PBEsol predicts that RhCs$_{3}$F$_{6}$ (R-3, rhombohedral) has a theoretical largest spacing between adjacent energy levels near the Fermi level of 2.134 eV and a theoretical gap between the highest occupied and lowest unoccupied levels of 2.134 eV.
HISS predicts that an arsenic substitutional on oxygen (site 1 of 3) in Ta$_{2}$O$_{5}$ (Pmmn, orthorhombic) (5% As doping) has a theoretical largest spacing between adjacent energy levels near the Fermi level of 2.105 eV, a theoretical gap between the highest occupied and lowest unoccupied levels of 2.105 eV, a total spin magnetic moment of the cell of 1 μ_B and a maximum local spin moment of 0.469 μ_B. Experiment gives undoped Ta2O5 (phase not stated) a band gap of 3.9 eV.
DD-r2SCANH predicts that the point defect Ca(Ni) in hexagonal perovskite BaNiO₃ (1 in 6) (remark: doubtful: the run may have ended in a false, metastable or unconverged electronic or spin state) has a theoretical largest spacing between adjacent energy levels near the Fermi level of 2.471 eV and a theoretical gap between the highest occupied and lowest unoccupied levels of 0.000 eV.
HSE06 gives an oxygen substitutional on nitrogen (site 1 of 3) in NaC$_{4}$N$_{3}$ (P-1, triclinic) (sublattice concentration 1/18) a theoretical largest spacing between adjacent energy levels near the Fermi level of 3.451 eV, a theoretical gap between the highest occupied and lowest unoccupied levels of 3.451 eV, a total spin magnetic moment of the cell of 1 μ_B and a maximum local spin moment of 0.195 μ_B.
DD-RSH-CAM predicts that a neutral Bi-on-Sc antisite in ScBiO3 (R-3) (30-atom cell) has a theoretical largest spacing between adjacent energy levels near the Fermi level of 4.135 eV and a theoretical gap between the highest occupied and lowest unoccupied levels of 4.135 eV.
LDA gives the neutral fluorine interstitial in AlGa$_{5}$N$_{6}$ (Pmm2, orthorhombic) (48 atoms per supercell) a theoretical largest spacing between adjacent energy levels near the Fermi level of 2.091 eV and a theoretical gap between the highest occupied and lowest unoccupied levels of 0.000 eV.
r2SCAN gives Sn substituting for Ga (site 2 of 3) in Ga3Al5As7Sb (Cm) (1 in 6) a theoretical largest spacing between adjacent energy levels near the Fermi level of 1.147 eV and a theoretical gap between the highest occupied and lowest unoccupied levels of 0.000 eV.
HSE06 gives a tin substitutional on aluminum in AlBaBO$_{3}$F$_{2}$ (P-62c, hexagonal) (sublattice concentration 1/6) a theoretical largest spacing between adjacent energy levels near the Fermi level of 3.988 eV, a theoretical gap between the highest occupied and lowest unoccupied levels of 1.411 eV, a total spin magnetic moment of the cell of 1 μ_B and a maximum local spin moment of 0.197 μ_B. In experiments on undoped AlBaBO3F2 (P-62c), the optical gap is 7.52 eV (UV absorption edge).